Computed values

cubic elemental manganese (Fm-3m) | r²SCAN | C44 194.6 GPa | Poisson's ratio (Hill) 0.294 | polycrystalline longitudinal elastic wave velocity v_l 7.401 km s⁻¹ | polycrystalline shear wave velocity 3.998 km s⁻¹ | Debye temperature Θ_D from the average sound velocity 606.6 K; vs measured: Mn (A12, I-43m): Poisson's ratio 0.236, transverse speed of sound 3280 m/s; Mn (I-43m): Debye temperature 410 K (low-temperature value); Mn (α, I-43m): longitudinal speed of sound 5560 m/s (293 K)
trigonal ordered In0.5Ga0.5N (P3m1), +3% biaxial strain in the (0001) plane | GGA-PBEsol | lattice strain perpendicular to the (0001) planes -1.834 %
cubic Fe5NiO8 (F-43m) | SevenNet-l3i5 (machine-learned potential) | bulk modulus B 94 GPa
trigonal AlIn2Ga3As6 (P31m) | GGA-PBEsol | mean atomic volume 24 Å³ per atom
orthorhombic W3MoS4Se4 (Pmm2), at 0.5 GPa | GFN1-xTB (tight binding) (remark: doubtful: it relaxed to a cell whose proportions differ from the given one's by over 8%) | mean atomic volume 18 Å³ per atom
cubic Ag2O (Pn-3m) | r²SCAN (remark: without LO-TO splitting) | ω_max(Γ) 550 cm^-1; vs measured: highest zone-centre phonon 540 cm⁻¹ (powder, 300 K, far-infrared absorption)
hexagonal rhenium (P63/mmc), +3% uniaxial strain along [0001] | EAM (force field) | total energy per atom referenced to zero strain 23.30 meV atom⁻¹ | stress along the uniaxial loading direction (positive for tension) 17.01 GPa
orthorhombic Ag3Ga3Sn2 (Pmm2), at 1 GPa | GGA-PBE | density of states within about 0.2 eV of the Fermi energy 0.393 states/eV per atom